Calculated properties

optB86b-vdW gives ScInO3 in R32, no. 155 (remark: doubtful: it includes the strain energy of another functional's geometry) a heat of formation of -2.74 eV/atom.
PBEsol predicts that a sheet of RbI has a heat of formation of -1.59 eV/atom.
revPBE+D3 predicts that Bi2Sb2SeTe5 in Cm, no. 8 (remark: doubtful: it includes the strain energy of another functional's geometry) has a heat of formation of -0.19 eV/atom.
BLYP predicts that InAlN2 in R3m, no. 160 has a heat of formation of -0.57 eV/atom.
LAK gives In2HfZrSi2 in P-3m1, no. 164 (remark: doubtful: it includes the strain energy of another functional's geometry) a heat of formation of 0.11 eV/atom.
LDA gives Pb2LaNbO6 in Pmm2, no. 25 a heat of formation of -2.49 eV/atom.
PBE gives SbGa4PAs4 in Cm a heat of formation of -0.16 eV/atom.
r2SCAN gives MgZnTi2O6 in C2/c, no. 15 a heat of formation of -2.88 eV/atom.
LDA gives TlGaSeTe in R3m, no. 160 a heat of formation of -0.25 eV/atom.
SevenNet-l3i5 (machine-learned potential) predicts that YScAlN3 in P3m1, no. 156 has a heat of formation of -1.48 eV/atom.
PBEsol gives Ta5HfN6 in P-62m, no. 189 a heat of formation of -1.43 eV/atom.
SCAN gives SnGe9 in Imm2, no. 44 a heat of formation of 0.02 eV/atom.
PET-OMat-S (machine-learned potential) predicts that KNaSn7 in P3m1, no. 156 has a heat of formation of -0.12 eV/atom.
r2SCAN predicts that SbNb2PO10 in Pm, no. 6 has a heat of formation of -2.17 eV/atom.
r2SCAN predicts that W2GeSi3 in P2/m, no. 10 has a heat of formation of -0.18 eV/atom.
LDA gives Sc2GeSiO7 in C2/m, no. 12 (C2/m-ordered, unlike-pair fraction 100%) (remark: doubtful: it includes the strain energy of another functional's geometry) a heat of formation of -3.17 eV/atom.
r2SCAN gives PdAuIn8 in C222, no. 21 (remark: doubtful: it includes the strain energy of another functional's geometry) a heat of formation of -0.20 eV/atom.
SevenNet-l3i5 (machine-learned potential) gives Mg4Hg3O7 in R-3m, no. 166 a heat of formation of -1.53 eV/atom.
MACE-MPA-0 (machine-learned potential) predicts that NaLaTi2S6 in Amm2, no. 38 has a heat of formation of -1.38 eV/atom.
PBEsol gives Hg2AsBr in P3m1 a heat of formation of -0.11 eV/atom.
PET-OMat-S (machine-learned potential) gives Ti2Pt3Se10 in P-3m1, no. 164 (remark: doubtful: it includes the strain energy of another functional's geometry) a heat of formation of -0.65 eV/atom.
r2SCAN+D3(BJ) predicts that rock-salt AlSb in Fm-3m, no. 225 has a heat of formation of 0.03 eV/atom. Experimentally, AlSb (F-43m) has a formation enthalpy of -50.4 kJ/mol.
MACE-MPA-0 (machine-learned potential) gives Sb4Ga3As7 in R3m a heat of formation of -0.07 eV/atom.
PBE gives Ta2Nb2WP5 in R-3m, no. 166 a heat of formation of -0.39 eV/atom.